Simulation summary

1. vanadium nickel silicide VNi₂Si₂ in I4/mmm, #139: MACE-MPA-0 (machine-learned potential) (remark: without LO-TO splitting) maximum zone-center phonon frequency (no LO-TO splitting) 522 cm^-1
2. SiGe in R3̄m, #166, +3% biaxial strain parallel to (112̄0), zero out-of-plane strain: PBEsol (remark: without LO-TO splitting) maximum zone-center phonon frequency (no LO-TO splitting) 458 cm^-1 [measured: Si0.5Ge0.5 (diamond-type random alloy, Fd-3m): highest zone-centre phonon 490 cm⁻¹ (film, 300 K, Raman scattering)]
3. copper lead arsenide CuPb₂As₃ in Cc, #9, (010) in-plane biaxial strain of +3%: PET-MAD-S 1.6 (machine-learned potential) (remark: without LO-TO splitting) maximum zone-center phonon frequency (no LO-TO splitting) 225 cm^-1
4. Ba2HfZrO6 in Fm-3m, at 10 GPa: PBEsol (remark: without LO-TO splitting) maximum zone-center phonon frequency (no LO-TO splitting) 872 cm^-1
5. Al₂In₃P₃As₂ in Imm2, #44, (001) in-plane biaxial strain of -2%: PET-MAD-S 1.6 (machine-learned potential) (remark: without LO-TO splitting) maximum zone-center phonon frequency (no LO-TO splitting) 434 cm^-1
6. Sb2O3 in P21/c, -1.2% biaxial strain in the (010) plane: PET-OMat-S+D3(BJ) (machine-learned potential) (remark: without LO-TO splitting) maximum zone-center phonon frequency (no LO-TO splitting) 608 cm^-1 [measured: unstrained Sb2O3 (Pccn): highest zone-centre phonon 683.3 cm⁻¹ (powder, Raman)]
7. Sb3AlNAs3 in Cm, +3% biaxial strain in the (001) plane: PBEsol (remark: without LO-TO splitting) maximum zone-center phonon frequency (no LO-TO splitting) 660 cm^-1
8. marcasite-type ruthenium dinitride, under 3 GPa: PET-OMAD-S (machine-learned potential) (remark: without LO-TO splitting) maximum zone-center phonon frequency (no LO-TO splitting) 999 cm^-1